DFT results

Compound	Symmetry	System	observed	Functional	Result
CaPd4Au8	C2/m	neutral Ca-on-Pd antisite, 26-atom cell	-	DFT-HSE06	density of states within about 0.4 eV of the Fermi level 0.278 states/eV per atom
Pd2Cu	I4/mmm	Ag substituting for Cu, 1 in 9	-	PET-OMat-S (machine-learned potential)	substitution energy 0.42 eV
kagome iron germanide(10-11) surface	-	4.8 Å film	bulk FeGe (hexagonal kagome (CoSn type), P6/mmm): band gap = 0 eV (metallic, no gap)	HSE12s	calculated band gap 0.00 eV
NbOBrI₂	C2, #5	-	-	HSE06+D3(BJ)	calculated widest gap near the Fermi level 1.872 eV; calculated gap between filled and empty levels 1.872 eV